Within HSE, Sb replacing Se (SbSe) in a sheet of bismuth selenide bromide (site fraction 1/12) (remark: doubtful) is found to have an ionization potential of 6.3 eV. A (11-20)-oriented surface of cesium hexafluorobromate(V) (R-3m) (14.4 Å thick film) was studied in r2SCAN-L, where its ionization potential equals 7.9 eV. A (11-20)-oriented surface of BaReF6 (R-3m) (7.5 Å thick film) was studied in HSE, where its ionization potential equals 7.1 eV. A (11-20)-oriented surface of hexagonal cesium trichlorovanadate(II) (10.8 Å thick film) was studied in HSEsol (remark: not the ground state), where its ionization potential equals 4.6 eV. A (001)-oriented surface of Ir2Si (Pnma) (3.8 Å thick film) was studied in HSE, where its ionization potential equals 4.9 eV. Within HSE, a neutral Sn-on-Se antisite (2-fold site) in a sheet of Sn3Se3S (28-atom cell) (remark: doubtful) is found to have an ionization potential of 4.7 eV. Y replacing Sc (YSc) in a sheet of ScSe2 (site fraction 1/12) was studied in r2SCAN+D3(BJ), where its ionization potential equals 6.3 eV. The (100) surface of HfSbTe (Immm) (3.8 Å film) was studied in HSEsol (remark: doubtful: this k-mesh is coarse for a metal), where its ionization potential equals 4.6 eV. Within HSE, a (010)-oriented surface of Ca3Cu2O5 (Immm) (5.7 Å thick film) (remark: doubtful: this k-mesh is coarse for a metal) is found to have an ionization potential of 4.5 eV. Within vdW-DF-cx, a (100) surface slab of BaNiO2 (thickness t ≈ 14 Å) is found to have an ionization potential of 2.9 eV. Within DFT-LDA, a (001)-oriented surface of PdAsS (P213) (11.8 Å thick film) is found to have an ionization potential of 5.3 eV. Within r²SCAN, a (001)-oriented surface of CsTeSe3 (P21/c) (19.6 Å thick film) is found to have an ionization potential of 4.0 eV. Within HISS, Pb replacing Sn (PbSn) (next to 4 S and 2 Se) in a sheet of HfSn2S3Se3 (with 25% lead) is found to have an ionization potential of 7.0 eV. A (11-20)-oriented surface of Cd2Hg2STe3 (R3m) (4.5 Å thick film) was studied in r²SCAN, where its ionization potential equals 5.5 eV. The (010) surface of Ga3NPSb (Cm) (7.5 Å film) was studied in HSE, where its ionization potential equals 5.5 eV. The (100) surface of CaMnF6 (C2/m) (11.7 Å film) was studied in HSEsol, where its ionization potential equals 10.5 eV. A (001) surface slab of Pb3S2Br2 (film thickness ~8 Å, plane indexed on the ordered lattice) was studied in HSE, where its ionization potential equals 5.9 eV. Experimentally, Bi2Te3 (R-3m) has an ionisation energy of 5.3 eV (photoemission threshold). Within HISS, a sheet of Bi2Te3 (R3m) (3 layers) (remark: doubtful) is found to have an ionization potential of 5.5 eV. A freestanding sheet of PdSnSe4 was studied in r²SCAN, where its ionization potential equals 5.9 eV. Within optB86b-vdW, a (110)-oriented surface of ordered BaSe0.5Te0.5 (P4/mmm) (6.8 Å thick film) is found to have an ionization potential of 4.5 eV. A (100)-oriented surface of ordered HgS0.4Te0.6 (I-4m2) (8.9 Å thick film) was studied in r²SCAN (remark: doubtful: the cells may differ in a second way, such as a distortion that only some of them made, so their differences needn't come from the stated change), where its ionization potential equals 5.2 eV. A (100)-oriented surface of strontium selenite (P21/m) (16.9 Å thick film) was studied in GGA-PBEsol, where its ionization potential equals 5.2 eV. As measured, SnSe (orthorhombic (GeS-type, Pnma)) has an ionisation energy of 4.92 eV ((100) face, XPS secondary cut-off). A (110)-oriented surface of stannous selenide (I4/m) (12.1 Å thick film) was studied in mBEEF, where its ionization potential equals 5.6 eV. Within r2SCAN+D3(BJ)-ATM, the (010) surface of Hg3S2Se (Cc) (19.0 Å film) is found to have an ionization potential of 5.6 eV. Within HSE, a (110)-oriented surface of barium vanadium trisulfide (C2221) (22.9 Å thick film) (remark: doubtful: the result may have an error that comes from the set-up or the analysis) is found to have an ionization potential of 4.5 eV. The (010) surface of InAlTe3 (P21/c) (8.1 Å film) was studied in HSE, where its ionization potential equals 6.0 eV. A (001)-oriented surface of low-cristobalite beryllium difluoride (9.9 Å thick film) was studied in HSE, where its ionization potential equals 11.0 eV. A (010)-oriented surface of Mg3S2Se (Immm) (7.9 Å thick film) was studied in r2SCAN+D4, where its ionization potential equals 5.2 eV. Within r²SCAN, a (100)-oriented surface of BaSrPtO3 (C2/m) (19.4 Å thick film) is found to have an ionization potential of 2.2 eV. Within r²SCAN, a (10-10)-oriented surface of K2NaBi (P63/mmc) (4.9 Å thick film) is found to have an ionization potential of 1.8 eV. Within GGA-PBEsol, a (001)-oriented surface of wolframite indium orthotantalate (P2/c) (7.8 Å thick film) is found to have an ionization potential of 6.6 eV. Within r2SCAN+D4, a (100)-oriented surface of Ag2InBS4 (I-4) (5.5 Å thick film) is found to have an ionization potential of 5.6 eV.